First-principles data

monoclinic In4Al2NAs5 (Pm), lattice parameters set to In4Al2NP5 values by HISS => calculated band gap 0.20 eV
tetragonal lanthanum monosilicate (La2SiO5) (I4_1/amd) by evGW@r²SCAN => calculated band gap 4.97 eV [experiment: La2SiO5 (P21/c): optical gap = 4.94 eV (undoped, indirect-allowed Tauc plot, diffuse reflectance)]
rhombohedral BiAsSe3 (R3m), P = 3 GPa by DFT-LDA => lowest optical phonon at the zone centre (negative if imaginary) 61.70 cm⁻¹
tetragonal HfTiMnAu (P4mm) by vdW-DF-cx => volume 15.8 Å³/atom
tetragonal LaLuCu2O2Se2 (P4mm), biaxially strained by +2% in the (100) plane, cell otherwise fixed by r²SCAN+D4 (remark: without LO-TO splitting) => highest zone-center phonon 485 cm-1
cubic Mg2NiZn (Fm-3m) by PET-OMat-S (machine-learned potential) => bulk modulus 71 GPa
rhombohedral lunar caustic (AgNO3) (R-3c) by PBEsol+D3(BJ) => volume 12.4 Å³/atom [experiment: AgNO3 (Pbca): volume = 12.97 Å³/atom (diffraction)]
hexagonal CuZn2Ga (P6_3/mmc), lattice parameters set to RhZn2Ga values by hybrid DFT (HSE06) => density of states within about 0.2 eV of the Fermi level 0.289 states/eV per atom
cubic MgHfNiZn (F-43m) by DFT (PBEsol) => density of states within about 0.2 eV of the Fermi level 0.541 states/eV per atom, mean Fermi velocity 3.975 10⁵ m/s, shear modulus (Hill average) 53.99 GPa, Young's modulus (Hill average) 140.3 GPa, elastic constant C11 160.4 GPa, elastic constant C12 94.94 GPa
ZrAsSe (Immm) by DFT (r2SCAN) => density 6.568 g/cm³, mean distance to the nearest neighbour 2.656 Å, lattice constant a 3.686 Å, lattice constant b 5.232 Å, lattice constant c 12.86 Å, mean distance from the As site to its 6 nearest neighbours 2.775 Å
cubic LiGaC (F-43m) by PET-OMat-S+D3(BJ) (machine-learned potential) => shear modulus (Hill average) 126.9 GPa, Young's modulus (Hill average) 280.6 GPa, elastic constant C11 331.4 GPa, elastic constant C12 12.20 GPa, elastic constant C44 108.8 GPa, Poisson's ratio (Hill average) 0.106
tetragonal Cu2AlBSe4 (I-4), under uniaxial strain of +1.5% in the [001] direction by evGW0@PBEsol => calculated smallest direct gap 2.422 eV
HfGa2 (Cmcm) by MACE-MPA-0 (machine-learned potential) => formation energy -0.41 eV/atom
orthorhombic ordered Si0.5Ge0.5 (Pmma) by N12-SX => calculated band gap 1.06 eV [experiment: Si0.5Ge0.5 (alloy, amorphous): optical gap = 1.45 eV (film, hydrogenated a-Si,Ge:H, about 50 at.% Ge, glow discharge, Tauc plot)]
cubic ScYAuAg (F-43m) by DFT (r2SCAN) => formation energy -0.61 eV/atom
trigonal ordered Cd0.75Zn0.25S0.25Te0.75 (P3m1) by r²SCAN+SOC => electron effective mass 0.11 m_e
monoclinic Ag2HgGeS2Te2 (C2), under uniaxial strain of -4.5% in the [010] direction by DFT (r2SCAN) => lattice constant a 13.64 Å, lattice constant b 5.705 Å, lattice constant c 6.072 Å, density 6.245 g/cm³, mean distance to the nearest neighbour 2.458 Å, shortest distance from Te to its first shell of neighbours 2.611 Å
orthorhombic strontium dihydride (SrH2) (Pnma), lattice parameters set to CaH2 values by DD-PBE0 => calculated smallest direct gap 5.529 eV
orthorhombic barium platinate (BaPtO3) (Cmcm) by DFT (r2SCAN) => elastic Debye temperature 370.7 K
cubic trilithium antimonide by GW (G0W0@PBE) => calculated smallest direct gap 3.237 eV [experiment: Li3Sb (Fm-3m): smallest direct gap = 3.1 eV (film, optical)]
cubic RbNa2As (Fm-3m) by vdW-DF3-opt1 => volume 25.8 Å³/atom
monoclinic ordered Mg0.5Cd0.25Zn0.25Te (Cm) by DFT (PBEsol) => bulk modulus 40 GPa
trigonal Cd3Zn3S2Se4 (P3m1), uniaxially strained by +1.6% along [1-100], zero transverse strain by PET-OMat-S (machine-learned potential) (remark: without LO-TO splitting) => highest zone-center phonon 295 cm-1
trigonal ZrHf2Se4Te2 (P3m1) by r²SCAN+D3(BJ) => lowest optical phonon at the zone centre (negative if imaginary) 17.34 cm⁻¹
trigonal CaMg2P2 (P-3m1), uniaxially strained by -3.6% along [0001], zero transverse strain by PET-OMat-S (machine-learned potential) => lowest optical phonon at the zone centre (negative if imaginary) 165.8 cm⁻¹
tetragonal B2AsBi (P-4m2), lattice parameters set to B2AsSb values by hybrid DFT (HSE06) => calculated smallest direct gap 1.310 eV
orthorhombic ordered HgCl1.5I0.5 (Pmm2) by r²SCAN+D3(BJ) => lattice constant a 4.414 Å, lattice constant b 4.452 Å, lattice constant c 9.118 Å, density 5.879 g/cm³, mean distance to the nearest neighbour 2.591 Å, mean distance from Cl to its 2 nearest neighbours 2.552 Å
antiperovskite Co3MgC by DFT (PBEsol) => magnetic moment 0.20 μB/atom
orthorhombic ordered In0.75Ga0.25Sb0.25As0.75 (Amm2), +3.6% equibiaxial strain in (100) by AM05 => energy relative to the unstrained cell 22.81 meV/atom, mean in-plane stress, positive in tension 3.446 GPa
tetragonal AgGa4AlSe8 (P-42m) by hybrid DFT (HSE06) => volume 25.3 Å³/atom
β-magnesium silver antimonide, +0.75% equibiaxial strain in (100) by DFT (r2SCAN) => calculated band gap 0.00 eV [experiment: unstrained MgAgSb (I-4c2): band gap = 0.16 eV (estimate from experiment)]
Ga2AlP2As (I-4m2) by PET-OMAD-S (machine-learned potential) (remark: without LO-TO splitting) => highest zone-center phonon 427 cm-1